crystal, space group, system, expt., functional, remark, result
InBiSe4, P2/c, -, -, r²SCAN, -, density 5.743 g cm⁻³; average distance from each atom to its closest neighbor 2.577 Å; cell length a 5.207 Å; lattice parameter b 9.996 Å; unit-cell parameter c 7.176 Å; conventional unit cell angle β 97.97 °
ZrNbVW, F-43m, -, -, MACE-MPA-0 (machine-learned potential), -, Voigt–Reuss–Hill shear modulus 16.32 GPa; E_Hill 47.35 GPa; elastic constant C11 259.8 GPa; elastic constant C12 111.8 GPa; elastic constant C44 1.34 GPa; Poisson's ratio (Hill) 0.451
Ti2NbSiC4, P3m1, -, -, HISS, without LO-TO splitting, maximum zone-center phonon frequency (no LO-TO splitting) 747 cm^-1
Bi2S2BrI, Pmm2, -, -, LDA, doubtful: it relaxed to a cell whose proportions differ from the given one's by over 8%, atomic volume 31 A^3/atom
AgAu3, Pmm2, external pressure of 1.5 GPa, -, PBEsol, -, lowest zone-center optical phonon frequency (negative if imaginary) 48.74 cm^-1
palladium, R-3m, -, "Pd (Fm-3m): resistivity = 10.54 μΩ cm (polycrystal, 293 K, handbook value); Pd (fcc, Fm-3m): resistivity = 10.8 μΩ cm (273 K)", PBEsol, -, ρph(300 K) in the ab plane 12.35 μΩ·cm; c-axis ρe-ph at 300 K 20.86 μΩ·cm; electron-phonon coupling parameter 0.405; electron mean free path λ (300 K) 4.807 nm
Zn2AuGe, P63/mmc, -, -, HSE06, -, computed energy gap 0.0 eV
PtFrF6, R-3m, (0001)-plane biaxial strain: +1%, -, PBEsol, -, "DOS within ~0.2 eV of EF 1.685 states/eV per atom; energy relative to the unstrained structure 0.324 meV per atom; average in-plane normal stress (+ tensile, − compressive) 0.129 GPa"